Task: estimate the DFT-r2SCAN result for TiTaO4 (I41md).
Answer: cell parameter a 6.664 Å, c 6.123 Å, density 7.153 g/cc and mean NN distance 1.970 Å

Task: estimate the HSE06+D3 result for chlorine (Cl) (Cmce, no. 64) (at 8 gigapascals).
Answer: cell parameter a 5.571 Å, b 3.764 Å, c 7.693 Å, density 2.919 g/cc, mean NN distance 1.966 Å and shortest Cl–neighbor distance in the first coordination shell 1.966 Å
When Cl (Cmce) is measured, a = 6.24, b = 4.48, c = 8.26 Å (113 K, diffraction, on the paper's own axes). When Cl2 (solid, Cmce) at ambient pressure is measured, the density is 2.03 g/cm³ (solid state).

Task: estimate the DFT-PBEsol result for the barium strontium copper oxide BaSrCu3O5 (Amm2, no. 38).
Answer: cell parameter a 3.635 Å, b 3.940 Å, c 19.29 Å, density 5.956 g/cc and mean NN distance 2.045 Å

Q: What does DFT-PBEsol give for intermetallic Ca2MgAu (Cmmm, no. 65)?
A: The cell parameter a is 5.130 Å, the b is 5.136 Å, the c is 7.984 Å, the density is 4.759 g/cc, the mean NN distance is 3.168 Å and the average distance between Au and its 8 nearest neighbours is 3.079 Å.

Task: estimate the DFT-r2SCAN result for NaBaSF (P4/nmm, no. 129) (under uniaxial strain of +3.6% in the [001] direction).
Answer: cell parameter a 4.274 Å, c 10.03 Å, density 3.830 g/cc, mean NN distance 2.715 Å, shortest Ba–neighbor distance in the first coordination shell 2.651 Å and longest Ba bond length in the first coordination shell 2.651 Å

Task: estimate the DFT-r2SCAN result for CsO2Cl (Cmcm, no. 63).
Answer: cell parameter a 6.570 Å, b 6.641 Å, c 8.476 Å, density 3.599 g/cc and mean NN distance 1.961 Å

Q: What does DFT-r2SCAN give for Ca2InGaN2 (P4mm)?
A: The cell parameter a is 3.612 Å, the c is 7.834 Å, the density is 4.756 g/cc, the mean NN distance is 2.098 Å, the shortest Ca–neighbor distance in the first coordination shell is 2.361 Å and the longest Ca bond length in the first coordination shell is 2.562 Å.

Q: What does DFT-r2SCAN give for MnP-type nickel monosilicide (under uniaxial strain of -3% in the [001] direction)?
A: The cell parameter a is 5.120 Å, the b is 3.406 Å, the c is 5.392 Å, the density is 6.130 g/cc, the mean NN distance is 2.260 Å and the shortest Ni–neighbor distance in the first coordination shell is 2.260 Å.
Experiment gives NiSi (orthorhombic Pnma) a = 5.186, b = 3.331 Å (Pnma setting, powder XRD, on the paper's own axes). Experiment gives unstrained NiSi (B31 (MnP type), Pnma) a density of 5.86 g/cm³.

Q: What does DFT-r2SCAN give for intermetallic Ta3Ru4Cu (Pmmm, no. 47) (under uniaxial strain of +3% in the [001] direction)?
A: The cell parameter a is 3.185 Å, the b is 4.293 Å, the c is 8.891 Å, the density is 13.80 g/cc, the mean NN distance is 2.637 Å and the shortest Cu–neighbor distance in the first coordination shell is 2.673 Å.

Task: estimate the DFT-HSE06 result for the tin zirconium chloride SnZrCl6 (R-3, no. 148) (under uniaxial strain of +0.8% in the [0001] direction).
Answer: cell parameter a 6.646 Å, c 18.37 Å, density 2.996 g/cc, mean NN distance 2.521 Å, shortest Zr–neighbor distance in the first coordination shell 2.473 Å and longest Zr bond length in the first coordination shell 2.473 Å

Task: estimate the HSE06+D3 result for C2H6Zn (P21/c, no. 14) (at 1.5 gigapascals).
Answer: cell parameter a 3.770 Å, b 6.645 Å, c 7.152 Å, density 2.021 g/cc, mean NN distance 1.185 Å and shortest Zn–neighbor distance in the first coordination shell 1.933 Å
Experimentally, C2H6Zn (P21/c) has a = 7.457 Å (single crystal, 150 K, single-crystal X-ray diffraction, on the paper's own axes).

Task: estimate the DFT-HSE06 result for the lithium gold phosphide LiAuP2 (C2/m, no. 12).
Answer: cell parameter a 9.234 Å, b 3.248 Å, c 5.737 Å, density 5.728 g/cc, mean NN distance 2.353 Å and lattice angle β of the conventional cell 116.4 degrees

Task: estimate the DFT-r2SCAN result for Mg2CdZnO4 (P-4m2) (+3% biaxial strain in the (001) plane).
Answer: cell parameter a 3.407 Å, c 8.925 Å, density 4.654 g/cc, mean NN distance 2.011 Å, shortest Zn–neighbor distance in the first coordination shell 1.995 Å and longest Zn bond length in the first coordination shell 1.995 Å

Task: estimate the DFT-PBEsol result for MgCd2STe2 (C2, no. 5).
Answer: cell parameter a 7.319 Å, b 4.430 Å, c 9.995 Å, density 5.497 g/cc, mean NN distance 2.684 Å and lattice angle β of the conventional cell 90.23 degrees

Q: What does DFT-HSE06 give for K2S2O5 (P21/m, no. 11) (-0.75% (001) biaxial strain)?
A: The cell parameter a is 6.941 Å, the b is 6.148 Å, the c is 7.781 Å, the density is 2.262 g/cc, the mean NN distance is 1.761 Å and the shortest K–neighbor distance in the first coordination shell is 2.709 Å.
In experiments on K2S2O5 (P21/m), a = 6.921, b = 6.16, c = 7.537 Å (single crystal, 298 K, single-crystal X-ray diffraction, on the paper's own axes). In experiments on unstrained K2S2O5 (K0_1 type, P21/m), the density is 2.34 g/cm³.

Q: What does DFT-HSE06 give for Li2NbBiO6 (R-3)?
A: The cell parameter a is 5.190 Å, the c is 14.18 Å, the density is 6.202 g/cc and the mean NN distance is 1.967 Å.

Q: What does DFT-r2SCAN give for intermetallic Nb2Al (I4/mcm, no. 140)?
A: The cell parameter a is 6.336 Å, the c is 5.194 Å, the density is 6.779 g/cc and the mean NN distance is 2.682 Å.
In the lab, Nb2Al (P42/mnm) shows a density of 6.895 g/cm³ (X-ray).

Task: estimate the DFT-r2SCAN result for RaSrSTe (R3m).
Answer: cell parameter a 4.686 Å, c 23.26 Å, density 5.329 g/cc, mean NN distance 3.238 Å, shortest Sr–neighbor distance in the first coordination shell 3.162 Å and longest Sr bond length in the first coordination shell 3.325 Å

Task: estimate the DFT-r2SCAN result for Ba4PN (P2/m, no. 10).
Answer: cell parameter a 7.596 Å, b 4.315 Å, c 8.134 Å, density 3.821 g/cc, mean NN distance 2.867 Å and lattice angle β of the conventional cell 104.4 degrees

Task: estimate the DFT-r2SCAN result for intermetallic LaIrZn (P-6m2, no. 187) (under uniaxial strain of +0.8% in the [1-100] direction).
Answer: cell parameter a 4.350 Å, c 4.057 Å, density 9.984 g/cc, mean NN distance 2.731 Å, shortest Ir–neighbor distance in the first coordination shell 2.498 Å and longest Ir bond length in the first coordination shell 2.503 Å

Q: What does DFT-r2SCAN give for intermetallic Mg2IrCu3 (R-3m, no. 166)?
A: The cell parameter a is 4.821 Å, the c is 12.93 Å, the density is 8.259 g/cc and the mean NN distance is 2.575 Å.

Q: What does DFT-r2SCAN give for Sr2Bi2O2S3 (C2/m)?
A: The cell parameter a is 13.14 Å, the b is 3.981 Å, the c is 9.512 Å, the density is 5.819 g/cc, the mean NN distance is 2.403 Å and the lattice angle β of the conventional cell is 124.2 degrees.

Q: What does DFT-r2SCAN give for the strontium copper silver arsenide Sr3CuAg2As3 (R32, no. 155) (at 4 gigapascals)?
A: The cell parameter a is 7.498 Å, the c is 12.70 Å, the density is 6.179 g/cc, the mean NN distance is 2.697 Å, the shortest Ag–neighbor distance in the first coordination shell is 2.566 Å and the longest Ag bond length in the first coordination shell is 2.566 Å.

Q: What does DFT-r2SCAN give for SnS2 (I4/mcm)?
A: The cell parameter a is 6.076 Å, the c is 7.349 Å, the density is 4.475 g/cc, the mean NN distance is 2.396 Å and the average distance between Sn and its 8 nearest neighbours is 3.037 Å.
In the lab, SnS2 (α) shows a density of 4.5 g/cm³.

Q: What does r²SCAN+D3(BJ) give for laitakarite (Bi4Se3) (under uniaxial strain of -4.5% in the [1-100] direction)?
A: The cell parameter a is 4.142 Å, the c is 41.76 Å, the density is 8.377 g/cc, the mean NN distance is 2.920 Å, the shortest Se–neighbor distance in the first coordination shell is 2.850 Å and the longest Se bond length in the first coordination shell is 3.082 Å.
In the lab, unstrained Bi4Se3 (R-3m) shows a = 4.27, c = 39.9 Å (single crystal).

Task: estimate the DFT-r2SCAN result for B3NP2 (Imm2, no. 44) (under uniaxial strain of -1.5% in the [010] direction).
Answer: cell parameter a 3.009 Å, b 8.900 Å, c 4.260 Å, density 3.155 g/cc, mean NN distance 1.718 Å and shortest B–neighbor distance in the first coordination shell 1.573 Å

Task: estimate the DFT-r2SCAN result for intermetallic ZrRhPdAu (Pmmm, no. 47) (under uniaxial strain of -0.8% in the [010] direction).
Answer: cell parameter a 3.841 Å, b 3.987 Å, c 4.242 Å, density 12.71 g/cc, mean NN distance 2.768 Å and shortest Zr–neighbor distance in the first coordination shell 2.768 Å

Q: What does DFT-r2SCAN give for InGa5B2Sb8 (R3m) (-3% uniaxial strain along [11-20])?
A: The cell parameter a is 4.221 Å, the c is 83.88 Å, the density is 5.733 g/cc, the mean NN distance is 2.511 Å, the shortest Ga–neighbor distance in the first coordination shell is 2.589 Å and the longest Ga bond length in the first coordination shell is 2.644 Å.

Task: estimate the DFT-r2SCAN result for HgSb2F8 (C2/m, no. 12) (remark: doubtful: two programs disagree under PBEsol).
Answer: cell parameter a 10.01 Å

Task: estimate the DFT-HSE06 result for Ba3NF3 (P21/m, no. 11).
Answer: cell parameter a 7.628 Å, b 4.041 Å, c 10.64 Å, density 4.998 g/cc, mean NN distance 2.657 Å and lattice angle β of the conventional cell 101.9 degrees

Q: What does DFT-PBEsol give for the zirconium cobalt silicide ZrCo3Si2 (P6/mmm, no. 191)?
A: The cell parameter a is 4.938 Å, the c is 3.543 Å, the density is 7.196 g/cc and the mean NN distance is 2.370 Å.

Task: estimate the DFT-r2SCAN result for CaBiO3 (R3) (at 10 GPa).
Answer: cell parameter a 5.788 Å, c 14.00 Å, density 7.286 g/cc, mean NN distance 2.136 Å, shortest O–neighbor distance in the first coordination shell 2.046 Å and longest O bond length in the first coordination shell 2.292 Å